DFT results

MnSb2Se5 (P21/m) | HSE06+D3 | mean atomic volume: 25.0 Å³ per atom
LiZn2CoMn2O8 (Cmc21) | r2SCAN+U | mean atomic volume: 9.7 Å³ per atom
manganese monoselenide (P63mc) | r²SCAN | mean atomic volume: 25.0 Å³ per atom [measured: volume 24.70 Å³/atom (diffraction)]
LiSrP (F-43m) | r²SCAN | mean atomic volume: 26.4 Å³ per atom
Zr4TaWTc4C5 (Pmmn) | r²SCAN | mean atomic volume: 13.3 Å³ per atom
Ti9PbSi2C6 (P63/mmc) | r²SCAN | mean atomic volume: 12.6 Å³ per atom
Ca5GeP2 (C2/c) | r²SCAN | mean atomic volume: 26.6 Å³ per atom
Ti2MnIn (Fm-3m) | r²SCAN | mean atomic volume: 17.4 Å³ per atom